{"compound": "TaInS₂Se₂", "space_group": "Pm, monoclinic", "system": "+1% (100) biaxial strain", "method": "PET-MAD-S 1.6+D3(BJ) (machine-learned potential)", "volume per atom [Å^3/atom]": 24}
{"compound": "BN", "space_group": "P6̄m2, hexagonal", "system": "ε_[112̄0] = -3%, uniaxial", "measured": "unstrained BN (F-43m): volume = 5.91 Å³/atom (diffraction)", "method": "DFT-LDA", "volume per atom [Å^3/atom]": 9}
{"compound": "MgCa₃F₈", "space_group": "Cmmm, orthorhombic", "system": "-3% (010) biaxial strain", "method": "DFT (PBEsol)", "volume per atom [Å^3/atom]": 12}
{"compound": "AgW₃", "space_group": "P2/m, monoclinic", "method": "DFT (PBE)", "volume per atom [Å^3/atom]": 16}
{"compound": "Ni₉Fe₂Mn", "space_group": "Cmmm, orthorhombic", "system": "-1% (001) biaxial strain", "method": "PET-OMat-S (machine-learned potential)", "volume per atom [Å^3/atom]": 11}
{"compound": "Zn2SeTe", "space_group": "R3m", "method": "WC", "volume per atom [Å^3/atom]": 26}
{"compound": "ordered GaP₀.₆₂₅As₀.₃₇₅", "space_group": "Pm, monoclinic", "system": "+0.5% (100) biaxial strain", "method": "GFN1-xTB (tight binding)", "volume per atom [Å^3/atom]": 23}
{"compound": "Hf₃Sr₂BaO₉", "space_group": "P3̄m1, trigonal", "method": "DFT (PBEsol)", "volume per atom [Å^3/atom]": 14}
{"compound": "AlB₂As₃", "space_group": "Cmc2₁, orthorhombic", "system": "at a pressure of 16 GPa", "method": "DFT (PBE)", "volume per atom [Å^3/atom]": 15}
{"compound": "ordered HgS₀.₅Se₀.₅", "space_group": "P3m1, trigonal", "system": "-2.25% (0001) biaxial strain", "method": "DFT (PBE)", "volume per atom [Å^3/atom]": 28}
{"compound": "ZnCdNBr", "space_group": "R3m, rhombohedral", "method": "PBE+D3(BJ)", "volume per atom [Å^3/atom]": 17}
{"compound": "cubic AlLaO₃", "space_group": "Pm3̄m, cubic", "system": "+1.6% (001) biaxial strain", "measured": "unstrained AlLaO3 (Pm-3m): volume = 11.08 Å³/atom (diffraction)", "method": "DFT-LDA", "volume per atom [Å^3/atom]": 11}
{"compound": "wolframite WNiO₄", "measured": "volume = 10.65 Å³/atom (diffraction)", "method": "PET-OMat-S (machine-learned potential)", "volume per atom [Å^3/atom]": 11}
{"compound": "CoB", "space_group": "Pnma, orthorhombic", "measured": "volume = 7.86 Å³/atom (diffraction)", "method": "DFT-LDA", "volume per atom [Å^3/atom]": 7}
{"compound": "Zr₄CN₃", "space_group": "Pm3̄m, cubic", "system": "-1.5% (001) biaxial strain", "method": "DFT (PBEsol)", "volume per atom [Å^3/atom]": 12}
{"compound": "monoclinic InSe", "system": "ε_[010] = +1.5%, uniaxial", "method": "PBE+D3", "volume per atom [Å^3/atom]": 27}